Within HSE12, the (010) surface of Ge3Si (Pmc21) (13.7 Å film, hydrogen-capped) is found to have an electron affinity of 3.2 eV.

The (11-20) surface of Mg2CdZnSe4 (P3m1) (10.4 Å film) was studied in DFT (r2SCAN), where its electron affinity equals 3.6 eV.

a BrF₃K₂Pd(010) slab (Amm2) (9.9 Å film) was studied in hybrid DFT (HSE06), where its electron affinity equals 3.2 eV.

The (010) surface of CsBC2F8 (P21/m) (3.8 Å film) was studied in N12, where its electron affinity equals 1.6 eV.

Within DFT (r2SCAN), a monoclinic NaS₂Sb(001) slab (C2/c) (5.7 Å film) is found to have an electron affinity of 3.8 eV.

A 2D form of Mo₂S₄Te₂W (Cm) (1 layer) was studied in rev-vdW-DF2, where its electron affinity equals 3.8 eV.

Within rev-vdW-DF2, a 2D form of BiBrSe (P6₃mc) (1 layer) (remark: doubtful) is found to have an electron affinity of 5.1 eV.

A 2D form of S₄Sb₆Te₅ (C2/m) (1 layer) was studied in DFT (r2SCAN), where its electron affinity equals 4.6 eV.

a Be₂HgSe₄Zn(010) slab (Cm) (3.9 Å film) was studied in DFT-PBEsol, where its electron affinity equals 3.5 eV.

Within HSE06@PBE, a rock-salt ClNa(001) slab (Fm-3m) (5.6 Å film) is found to have an electron affinity of 1.5 eV. Experiment gives ClNa (Fm-3m) an electron affinity of 0.8 eV (published photoelectric threshold minus luminescence-excitation gap).

Within AM05, an AlGa₂NP₂(100) slab (I-4m2) (5.5 Å film) is found to have an electron affinity of 4.6 eV.

Within DFT (r2SCAN), an AlGa₃N₂P₂(11-20) slab (R3m) (8.8 Å film) is found to have an electron affinity of 4.5 eV.